DFT results

| Crystal | Symmetry | System | Theory | Remark | Result | experiment |
|---|---|---|---|---|---|---|
| RbLi2InBr5Cl | P1 | under 2 GPa pressure | r²SCAN | - | lowest optical phonon at the zone centre (negative if imaginary) 45.02 cm⁻¹; mean electronic relative permittivity 2.993; long-wavelength refractive index (mean over directions) 1.730 | - |
| CdPbF6 | R-3 | - | HSE12s | doubtful: it relaxed to a cell whose proportions differ from the given one's by over 8% | computed smallest direct gap 4.667 eV | - |
| VTa5Pt2 | P-4m2 | - | PBEsol | - | density of states within about 0.2 eV of the Fermi level 1.189 states/eV per atom; spin polarisation near the Fermi level 8.63 %; shear modulus (Hill average) 105.5 GPa; Young's modulus (Hill average) 275.9 GPa; elastic constant C11 456.7 GPa; elastic constant C12 132.4 GPa | - |
| cubic Laves phase TaCr2 | - | - | r²SCAN | - | bulk modulus 264 GPa | - |
| Heusler HfPd2Sn | Fm-3m | - | SCAN | doubtful: it includes the strain energy of another functional's geometry | formation energy -0.74 eV per atom | - |
| K4Cu4SeS3 | Imm2 | (010) in-plane biaxial strain of -1.2% | HSE06 | - | lowest optical phonon at the zone centre (negative if imaginary) 57.96 cm⁻¹ | - |
| Y3AlN | Pm-3m | (111) in-plane biaxial strain of -0.8% | r2SCAN+rVV10 | - | volume 21.3 Å³ per atom | - |
| Ga2Al3N5 | I4/mmm | at 8 GPa | PBE0 | - | computed smallest direct gap 5.324 eV | Al0.6Ga0.4N (alloy, wurtzite, P63mc): band gap 4.72 eV (film, 295 K, optical transmission) |
| Sm3CoSn | Pm-3m | - | PBEsol | doubtful | formation energy -0.30 eV per atom | - |
| Li2GaBSe4 | I-4 | - | PBEsol0 | - | computed smallest direct gap 4.024 eV | - |
| GaAl3SbAs3 | R3m | -2.4% strain applied along the [1-100] axis | PET-OMAD-S (machine-learned potential) | without LO-TO splitting | highest zone-center phonon 361 cm⁻¹ | - |
| Sc2InAlN4 | C2/m | - | PBEsol on HSE06 bands + spin-orbit coupling | - | electron mobility at 300 K (mean over directions) 144.7 cm²/(V s); hole mobility at 300 K (mean over directions) 83.77 cm²/(V s) | - |
| BaCd3Te4 | P4/mmm | fixed BaCa3Te4 cell | vdW-DF-cx | - | density of states within about 0.2 eV of the Fermi level 0.504 states/eV per atom | - |
| Zr4NiGe | I422 | - | r2SCAN+rVV10 | - | density of states within about 0.2 eV of the Fermi level 1.090 states/eV per atom | - |
| Sc2S | P4/nmm | (100) in-plane biaxial strain of +0.75% | WC | - | computed band gap 0.00 eV | - |
| CaHgF4 | P4/mmm | - | r²SCAN | - | computed smallest direct gap 3.006 eV | - |
| Zr2TaRh9 | P-3m1 | - | PBEsol | - | formation energy -0.68 eV per atom | - |
| TiIr2Zn | P4/mmm | - | r²SCAN | - | density 14.68 g/cm³; mean distance to the nearest neighbour 2.642 Å; lattice constant a 4.143 Å; lattice constant c 3.280 Å; mean distance from the Zn site to its 12 nearest neighbours 2.738 Å | - |
| Ti2RhPtSi2 | P-6m2 | fixed Ti2RhPtGa2 cell | SevenNet-l3i5 (machine-learned potential) | without LO-TO splitting | highest zone-center phonon 259 cm⁻¹ | - |
| ZrHgSe2 | R3m | - | PBEsol | without LO-TO splitting | highest zone-center phonon 254 cm⁻¹ | - |
| Na2ZnSnS4 | I-42m | - | r²SCAN | - | electron effective mass 0.28 electron masses | - |
| rhombohedral Bi2Se3 | R-3m | - | LDA | - | volume 27.2 Å³ per atom | volume 28.38 Å³/atom (diffraction) |
| BiSb3P4O4 | P1 | - | MACE-MPA-0+D3(BJ) (machine-learned potential) | - | bulk modulus 34 GPa | - |
| TaPd2 | Immm | (100) in-plane biaxial strain of -0.75% | WC | - | density of states within about 0.2 eV of the Fermi level 0.586 states/eV per atom; mean Fermi velocity 5.053 10⁵ m/s | - |
| TiMnCoSn | F-43m | (001) in-plane biaxial strain of +3% | PET-OMat-S (machine-learned potential) | - | lowest optical phonon at the zone centre (negative if imaginary) 189.0 cm⁻¹ | - |
| SrAg6F8 | R-3 | - | HSE06 | - | computed smallest direct gap 2.546 eV | - |
| Hg4SSeTe2 | I-42m | +1.2% strain applied along the [110] axis | PET-OMat-S+D3(BJ) (machine-learned potential) | - | volume 31.4 Å³ per atom | - |
| PtRhCu10 | C2/m | - | HSE06 | - | computed band gap 0.00 eV | - |
| In3Ga2P3As2 | Imm2 | (001) in-plane biaxial strain of +2% | HSE06 | without LO-TO splitting | highest zone-center phonon 339 cm⁻¹ | - |
| Ta3Ti5 | P4/mmm | - | PBEsol | doubtful: it relaxed to a cell whose proportions differ from the given one's by over 8% | volume 16.9 Å³ per atom | - |
| MnAlSn | I4mm | - | HSE06 | - | computed smallest direct gap 2.020 eV; hole mass (harmonic mean over directions) 1.264 m_e; shear modulus (Hill average) 96.99 GPa; Young's modulus (Hill average) 237.3 GPa; elastic constant C11 253.1 GPa; elastic constant C12 79.79 GPa | - |
| Pb2BiI | R-3m | - | PET-OMAD-S (machine-learned potential) | - | lowest optical phonon at the zone centre (negative if imaginary) 37.84 cm⁻¹ | - |